## (100) Na2BiSbO4 surface (space group C2, #5), thickness t = 11.8 Å
GGA-PBE results
γ_surf: 0.40 J m⁻²

## barium strontium hafnium oxide BaSrHf2O6 (space group I-42m, #121), (100) face, thickness t = 11.6 Å
MACE-MPA-0 (machine-learned potential) results
γ_surf: 1.16 J m⁻²

## (001) rock salt BaSe surface (space group Fm-3m, #225), thickness t = 13.1 Å
PBEsol+SOC results
VBM depth below vacuum: 4.10 eV
lab value: BaSe (cubic, Fm-3m): ionisation energy 4.7 eV (298 K, photoelectric threshold)

## PtNiSi2 (space group Pmc21), (010) surface, 5.9 Å film
GGA-PBE results
average nearest-neighbor distance ⟨dNN⟩: 2.324 Å
distance between the top and bottom atomic planes of the slab: 4.603 Å
minimum distance between any two atoms: 2.300 Å

## Si3N4, (0001)-oriented slab, ≈7 Å thick, N → P substitution at the outermost N sites
GGA-PBEsol results
average nearest-neighbor distance ⟨dNN⟩: 1.714 Å
out-of-plane distance between the outermost atoms: 8.090 Å
separation between a replacement atom and the closest atom in the rest of the thin film: 2.253 Å

## (110) Nb surface, thickness t = 11.7 Å
GGA-PBE results
E_vac − EF: 4.54 eV
lab value: work function 4.63 eV ((110) face)

## NbRu2Al (space group Fm-3m), (110) surface, 8.6 Å film
r²SCAN results
E_vac − EF: 4.47 eV

## (010) SnSiO4 surface (space group Cmmm, #65), thickness t = 12.9 Å
HSE06@PBE results
VBM depth below vacuum: 8.59 eV

## (110) fcc Ca surface (space group Fm-3m, #225), thickness t = 7.8 Å
GGA-PBEsol results
density of states within about 0.2 eV of the Fermi energy: 1.285 states/eV per atom

## tin niobium sulfide SnNbS4 (space group P3m1, #156), Cr atom occupying a Nb lattice site (CrNb), substitution level 1/4
r²SCAN results
remark: doubtful: it includes the strain energy of another functional's geometry
substitution energy E_sub: 0.76 eV

## LiCd5O3F5 (space group R3m, #160), In atom occupying a Cd lattice site (InCd) (next to 1 F and 3 O), substitution level 1/10
GGA-PBEsol results
calculated max. energy gap near EF: 0.348 eV
calculated E_gap (HOMO-LUMO): 0.000 eV

## Ge3N4 (space group I-43d, #220), neutral F interstitial (F_i), 28 atoms per supercell
GGA-PBEsol results
total magnetization of the cell: 1 μ_B
largest local magnetic moment (spin contribution): 0.049 μ_B

## barium telluride BaTe, (110)-oriented slab, ≈10 Å thick, Ba → Cd substitution at the outermost Ba sites
PBE0@PBE results
EA: 5.01 eV

## Sn3Ge3C2 (space group R3m, #160)
GGA-PBEsol results
density of states within about 0.4 eV of the Fermi energy: 0.455 states/eV per atom

## D022 VNi3 (space group I4/mmm), (100) surface, 7.1 Å film
r²SCAN results
E_vac − EF: 4.80 eV

## RhPtCu6 (space group P-6m2), neutral Rh-on-Cu antisite (site 1 of 2), 24-atom cell
GGA-PBEsol results
density of states within about 0.4 eV of the Fermi energy: 0.713 states/eV per atom

## scandium vanadium telluride ScVTe10 (space group Amm2, #38), 2D sheet, thickness 1 layer
PBE+D3(BJ) results
energy of cleavage: 0.38 J m⁻²

## SnSi2Ge3 (space group Imm2), (010) surface, 18.2 Å film, hydrogen-capped
LAK results
VBM depth below vacuum: 4.28 eV

## Sn2Si4C3Ge3 (space group P3m1), In substituting for Sn (4-fold site), 1 in 6
LDA results
calculated E_gap (HOMO-LUMO): 0.000 eV

## Zr3Se2S4, sheet
GGA-PBEsol results
remark: doubtful: the cell and its end members may not have kept one structure
E_mix (reference: ZrSe2 and ZrS2 sheets of the same type): -0.178 meV atom⁻¹

## scandium gallium aluminum oxide ScGaAl2O6 (space group R3, #146), neutral vacant Sc site (VSc), 40 atoms per supercell
GGA-PBE results
largest local magnetic moment (spin contribution): 0.428 μ_B

## CuAl4 intermetallic, (001)-oriented slab, slab thickness ca. 12 Å, Miller indices {311} referred to the underlying cubic lattice
PBE+D3(BJ) results
E_vac − EF: 4.24 eV

## scandium aluminum nitride Sc3AlN4 (space group Pm-3m, #221)
GGA-PBE results
bulk modulus B: 204 GPa

## titanium silver sulfide Ti3AgS3 (space group P6_3/mmc, #194), (0001) face, thickness t = 6.7 Å
GGA-PBEsol results
density of states within about 0.2 eV of the Fermi energy: 1.077 states/eV per atom

## InGaSSe (space group R3m, #160), 2D sheet, thickness 1 layer
PBE0@PBE results
EA: 3.85 eV

## LaY intermetallic (space group P6_3/mmc, #194), (10-10) face, thickness t = 9.6 Å
r²SCAN results
E_vac − EF: 3.21 eV

## cobalt nickel silicide CoNi3Si8 (space group Pmmm, #47), As atom occupying a Si lattice site (AsSi) (next to 2 Co, 2 Ni and 6 Si), As doping level: 12.5%
BLYP results
density of states within about 0.4 eV of the Fermi energy: 0.275 states/eV per atom

## Al4AsP3 (space group P-43m, #215)
PET-OMat-S (machine-learned potential) results
Hill shear modulus: 44.98 GPa
VRH-averaged elastic modulus E: 113.4 GPa
maximum zone-centre phonon frequency ω_max of the modelled cell: 415.5 cm⁻¹
mixing enthalpy with respect to F-43m AlP and F-43m AlAs: 4.954 meV atom⁻¹
Hill-averaged Poisson ratio: 0.260
Vickers hardness (empirical model): 6.792 GPa

## ZrSn3O8 (space group Immm), neutral O vacancy (site 3 of 3), 24-atom cell, from the pure elements
GGA-PBE results
remark: doubtful: it includes the strain energy of another functional's geometry
formation enthalpy: 4.05 eV

## α-GeS, 2D sheet, number of layers: 3
r²SCAN results
EA: 3.51 eV
lab value: GeS (Pnma): electron affinity 4.11 eV (photoemission ionisation energy minus band gap)

## delafossite PtCoO2
GGA-PBEsol results
density of states within about 0.2 eV of the Fermi energy: 0.190 states/eV per atom

## (11-20) Ti2SeS surface (space group P-6m2, #187), thickness t = 11.5 Å
PET-OMat-S (machine-learned potential) results
γ_surf: 0.91 J m⁻²